Simulation summary

We ran DFT (PBEsol) on LiCuHPS₄ (P1, #1) and found that its average volume per atom is 17.2 Å^3/atom.
We ran DFT (LDA) on CsZnI₃ (C2/m, #12) and found that its average volume per atom is 38.5 Å^3/atom.
When ZrMoS2Te2 (Cm) is calculated with rVV10, the average volume per atom is 24.3 Å^3/atom.
We ran DFT (PBEsol) on Li₄Nb₄S₇O (Cm, #8) and found that its average volume per atom is 14.7 Å^3/atom.
We ran MACE-MPA-0 (machine-learned potential) on BaAu₄As₂ (C2/m, #12) and found that its average volume per atom is 25.6 Å^3/atom.
When Ac₂S₂Te (P3̄m1, #164) is calculated with DFT (PBEsol), the average volume per atom is 32.1 Å^3/atom.
We ran rVV10 on orthorhombic SiP2 (Pnma) and found that its average volume per atom is 21.1 Å^3/atom. Experiment gives SiP2 (Pa-3) a volume of 15.36 Å³/atom (diffraction).
We ran DFT (PBEsol) on Pd₄SeS₇ (R3, #146) and found that its average volume per atom is 17.1 Å^3/atom.